Cr8Mo in I4/mmm, No. 139 by PET-OMat-S (machine-learned potential) → volume 12.1 Å3/atom
Xe in Fm-3m by LDA → volume 50.1 Å3/atom
PtAgNi in Imma, No. 74, under an applied pressure of 4.5 GPa by MACE-MPA-0 (machine-learned potential) → volume 14.6 Å3/atom
Ni2Ru2MoTaSi6 in Cm, No. 8, under uniaxial strain of +1% in the [001] direction by PET-OMAD-S (machine-learned potential) → volume 14.7 Å3/atom
Al3Cr in I4/mmm, No. 139 by PBEsol → volume 14.1 Å3/atom
rock-salt VN in Fm-3m, at 16 GPa by rSCAN → volume 8.3 Å3/atom; vs experimental value: VN (Fm-3m) at ambient pressure: volume 8.77 Å³/atom (diffraction)
Ni3Rh2 in I4/mmm, No. 139 by PET-OMat-S (machine-learned potential) → volume 12.2 Å3/atom
Ni3PdB2 in Fmm2, No. 42, under uniaxial strain of +1% in the [100] direction by BEEF-vdW → volume 9.8 Å3/atom